{"formula": "Sc₄SbS₃", "sg": "P6₃/mmc, #194", "xc": "r2SCAN+rVV10", "ΔHf [eV atom⁻¹]": -1.88}
{"formula": "Nb₁₅BiN₂₀", "sg": "Cm, #8", "xc": "DFT (r2SCAN)", "ΔHf [eV atom⁻¹]": -1.03}
{"formula": "V₂MgCu₂O₈", "sg": "P-1, #2", "xc": "r2SCAN+U", "ΔHf [eV atom⁻¹]": -1.96}
{"formula": "Sn₁₆Zn₁₅AuSb₃₂", "sg": "P-4, #81", "xc": "DFT (PBEsol)", "ΔHf [eV atom⁻¹]": -0.01}
{"formula": "NaSbBr₄", "sg": "P2/c, #13", "xc": "r2SCAN+rVV10", "ΔHf [eV atom⁻¹]": -1.02}
{"formula": "CaFe2O4-type Ru₂NaO₄", "xc": "DFT (r2SCAN)", "ΔHf [eV atom⁻¹]": -1.29}
{"formula": "IrCrO₄", "sg": "I4₁md, #109", "xc": "DFT (r2SCAN)", "ΔHf [eV atom⁻¹]": -1.57}
{"formula": "ReTa₁₇Li₁₈O₃₆", "sg": "Amm2, #38", "xc": "DFT (r2SCAN)", "ΔHf [eV atom⁻¹]": -2.51}
{"formula": "orthorhombic SiSe₂", "xc": "r2SCAN+D4", "ΔHf [eV atom⁻¹]": -0.50, "expt.": "formation enthalpy -180 kJ/mol (298 K, thermochemical tables)"}
{"formula": "Ta₈YLu₇O₃₂", "sg": "C2, #5", "xc": "r2SCANh", "ΔHf [eV atom⁻¹]": -3.55}
{"formula": "Li4Cr5Ti3O16", "sg": "Cm", "xc": "r2SCAN+U", "ΔHf [eV atom⁻¹]": -2.64}
{"formula": "Ag2InAlSe4", "sg": "I-4", "xc": "HSE06+D3", "ΔHf [eV atom⁻¹]": -0.59}
{"formula": "InBiO₂", "sg": "Pnma, #62", "xc": "r2SCAN+rVV10", "ΔHf [eV atom⁻¹]": -1.41}
{"formula": "hematite (Fe₂O₃)", "xc": "r2SCAN+rVV10", "ΔHf [eV atom⁻¹]": -1.73, "expt.": "formation enthalpy -822.2 kJ/mol, or -1.704 eV/atom (trigonal, 293 K)"}
{"formula": "CuPd₃Ca₂", "sg": "R-3m, #166", "xc": "r2SCAN+rVV10", "ΔHf [eV atom⁻¹]": -0.61}
{"formula": "K3BaNb4O12", "sg": "Im-3m", "xc": "DFT (r2SCAN)", "ΔHf [eV atom⁻¹]": -2.88}